DFT results

* MgCo₄P₂ (P4₂/mnm): r2SCAN formation energy per atom -0.38 eV atom⁻¹
* Sc₃PbB (Pm3̄m): r2SCAN formation energy per atom -0.63 eV atom⁻¹
* UNiAs (P6₃/mmc): r2SCAN energy relative to the most stable decomposition products 2 meV per atom
* V₃Zn₅Al₄ (I4/mmm): r2SCAN V/N 13.9 Å³/atom
* thionyl chloride (P2₁/c): r2SCAN+D4 V/N 23.8 Å³/atom
* Na5Fe3O8 (C2/m): r2SCAN+U mass per unit volume 4.01 g/cm3
* NdTl (I4₁/amd): PBE V/N 30.0 Å³/atom; vs lab value: NdTl (Pm-3m): volume 28.49 Å³/atom (diffraction)
* Sc(OH)₂Br (C2/m): r2SCAN+rVV10 magnetization M 0.00 μ_B/atom
* Zr3Co3Ge3H2 (P-62m): r2SCAN V/N 12.8 Å³/atom
* K2PdCr9S16 (P-1): r2SCAN mass per unit volume 3.69 g/cm3, energy relative to the most stable decomposition products 25 meV per atom, cohesive energy of the solid 4.08 eV atom⁻¹
* K₂FeIO₆ (Fm3̄m): r2SCAN+U formation energy per atom -1.27 eV atom⁻¹
* NaCrTcO₄ (Pm): r2SCAN+U V/N 12.1 Å³/atom
* Co2(TeO3)Cl2 (P21/m): r2SCAN+U+rVV10 maximum local moment m_max 2.57 μ_B, saturation magnetization 0.00 T, energetic preference for ferromagnetism over the lowest-lying alternative ordering -14 meV per magnetic atom
* Ba₂SrWO₆ (P2₁): r2SCAN formation energy per atom -2.91 eV atom⁻¹
* LaCd₃Bi₃ (P6₃/mmc): r2SCAN formation energy per atom -0.34 eV atom⁻¹
* Ti₅VGe₂B (Amm2): r2SCAN G 108 GPa, Young's modulus (Y) 264 GPa
* Na₃Mn₃BiP₂ (C2/m): r2SCAN formation energy per atom -0.57 eV atom⁻¹
* Ce₃B₂N₄ (Immm): r2SCAN (remark: the magnetic order is undecided) absolute value of the spin polarization at E_F 0.0 %
* Zr2Co2BeSi (Pmc21): r2SCAN theoretical E_g 0.00 eV
* LuOs₃B₂ (P6/mmm): PBE G 131 GPa, Young's modulus (Y) 337 GPa
* C₃S₂Cl₄ (Cmcm): HSE06 theoretical E_g 2.41 eV
* rock salt tin telluride: HSEsol theoretical minimum vertical gap between the valence and conduction bands 0.07 eV, mass per unit volume 6.59 g/cm3, energy relative to the most stable decomposition products -50 meV per atom; vs lab value: band gap 0.3 eV (rock-salt, 0 K, direct), density 6.445 g/cm³ (single crystal, 300 K)
* Ta₂As (Pnma): r2SCAN mass per unit volume 14.36 g/cm3, energy relative to the most stable decomposition products 113 meV per atom, cohesive energy of the solid 6.63 eV atom⁻¹, total DOS at the Fermi energy 0.47 per eV per atom
* FeTeSe (Pmn2₁): HSE06 theoretical E_g 1.32 eV
* lithium niobite (P6₃/mmc): r2SCAN G 111 GPa, Young's modulus (Y) 273 GPa
* TiFeCo₂ (Fm3̄m): PBE maximum local moment m_max 2.85 μ_B, saturation magnetization 1.27 T, absolute value of the spin polarization at E_F 10 %, energetic preference for ferromagnetism over the lowest-lying alternative ordering 92 meV per magnetic atom
* Ir₃Al₅ (P6₃/mcm): r2SCAN mass per unit volume 9.94 g/cm3, energy relative to the most stable decomposition products 197 meV per atom, cohesive energy of the solid 5.64 eV atom⁻¹, total DOS at the Fermi energy 0.37 per eV per atom
* CaEr6Rh2Po2 (Imm2), element: F: r2SCAN abs(ΔV)/number of F atoms inserted 2.5 Å^3
* RbCrF₄ (P4/mbm): r2SCAN+U+rVV10 V/N 14.6 Å³/atom
* BaCu₂TiSe₄ (Ama2): HSEsol magnetization M 0.00 μ_B/atom
* Hg₂SiTe₄ (I4̄2m): r2SCAN+rVV10 theoretical minimum vertical gap of the isolated monolayer minus its band gap 0.34 eV, ionisation energy of a free-standing layer 5.58 eV, work function difference ΔΦ between the two faces of a free-standing layer 0.00 eV, theoretical band gap shift of the free-standing single layer relative to the bulk 1.04 eV, 2D magnetization M_2D of a freestanding layer 0 μB per nm²
* Rb2(OH)2·H2O (Amm2): r2SCAN+rVV10 mass per unit volume 3.37 g/cm3, cohesive energy of the solid 3.51 eV atom⁻¹